Compound, Symmetry, System, measured, Functional, Remark, Result
PbSn2S3, P-3m1, -, -, HSE, -, calculated band gap 0.00 eV
CuPt5, Cmmm, fixed Pt5Au cell, -, r²SCAN, -, calculated band gap 0.00 eV
PtPdTe3Se, P3m1, -, -, GGA-PBEsol, -, energy of formation -0.38 eV/atom
Zn6S4SeTe, P3m1, -, -, GGA-PBEsol, doubtful: the gap is so narrow that the bands may be inverted, hole mass (harmonic mean over directions) 0.275 m_e
Mn3SrO4, P4/mmm, -, -, GGA-PBEsol, -, energy of formation -1.69 eV/atom
PbSnS2, Amm2, +0.5% biaxial strain in the (001) plane, -, MS0, -, calculated smallest direct gap 1.024 eV
Fe3Ta2Zr, P4/mmm, "AFM, alternating (100) planes", -, TM, -, net moment 0.00 μB/atom
V5Ru, P4/mmm, -, -, GGA-PBEsol, -, energy of formation -0.20 eV/atom
CsScSe2O8, P-3m1, fixed ScTlSe2O8 cell, -, HSE, -, onset of strong absorption (10 per μm) 6.671 eV; reflectance at 589 nm 6.392 %; refractive index at 589 nm 1.677; extinction coefficient at 589 nm 0.000; refractive index at 193 nm 2.100; extinction coefficient at 193 nm 0.053
NbVRu3Ge2, R3m, -, -, HSE, -, calculated band gap 0.69 eV
Rb3TeO3F3, R3, -, -, HSE, -, calculated smallest direct gap 4.609 eV
GaAlN2, C2/m, -, -, GGA-PBEsol, -, calculated smallest direct gap 2.320 eV
Be4CsAs3, P4/mmm, -, -, r²SCAN, -, hole mass (harmonic mean over directions) 0.281 m_e; shear modulus (Hill average) 37.31 GPa; Young's modulus (Hill average) 89.59 GPa; elastic constant C11 136.0 GPa; elastic constant C12 7.76 GPa
BaPtBiO6, P-31c, -, -, SevenNet-l3i5 (machine-learned potential), -, shear modulus (Hill average) 31.31 GPa; Young's modulus (Hill average) 82.38 GPa; highest zone-centre vibration of the computed cell 603.3 cm⁻¹; energy relative to the P312 order -1.706 meV/atom; Poisson's ratio (Hill average) 0.316; longitudinal speed of sound in a polycrystal 4.108 km/s
H5PCl2, Imm2, -, -, PBEsol+D3, -, volume 16.5 Å³/atom
Sn5Pb4Si3, P3m1, +1.5% biaxial strain in the (11-20) plane, -, GGA-PBEsol, -, volume 33.2 Å³/atom
PbAuLa, P6_3mc, -, -, GGA-PBEsol, -, lowest optical phonon at the zone centre (negative if imaginary) 55.66 cm⁻¹
SnCd4SiO8, P2/m, under an applied pressure of 4.5 GPa, -, GGA-PBEsol, -, volume 11.5 Å³/atom
TlPt6Cr, P4/mmm, -, -, PBEsol+DMFT, -, calculated band gap 0.00 eV
CrTaTi4C4, P3m1, -, -, GAM, -, calculated band gap 0.00 eV
LiNbIrAl, P4/nmm, -, -, DFT-LDA, -, density of states within about 0.4 eV of the Fermi level 0.444 states/eV per atom
Cr3V3Sb2, R32, under an applied pressure of 10 GPa, -, rSCAN, -, density of states within about 0.2 eV of the Fermi level 0.727 states/eV per atom
Pb5Se2I6, C2/m, -, -, rev-vdW-DF2, -, energy of formation -0.80 eV/atom
NiCoTi2Si2, R3m, "+3% biaxial strain parallel to (0001), zero out-of-plane strain", -, GGA-PBEsol, -, calculated band gap 0.00 eV
SnZnRb2Te4, I-42m, -, -, sX-LDA, -, calculated band gap 1.26 eV
Rh2Zn3Pt3, C222, -, -, HISS, -, calculated band gap 0.00 eV
Nb3Si5C8, P3m1, -, -, LAK, -, density of states within about 0.4 eV of the Fermi level 0.314 states/eV per atom
Fe6PtCo, P-6m2, -, -, LAK, not the ground state; doubtful: it includes the strain energy of another functional's geometry, energy of formation -0.03 eV/atom
Al5CuRu5Nb, I-4m2, -, -, r2SCAN+rVV10, -, volume 13.6 Å³/atom
PdTi2ZrSi4, Pm, "biaxial ε∥ = +0.8%, (010) plane", -, GGA-PBEsol, -, volume 15.3 Å³/atom
Sb6WO12, R-3, -, -, PET-OMat-S (machine-learned potential), without LO-TO splitting, top optical phonon 805 cm-1
vacancy-ordered double perovskite Cs2TeCl6, -, -, volume = 31.69 Å³/atom (diffraction), PET-OMAD-S (machine-learned potential), -, volume 31.6 Å³/atom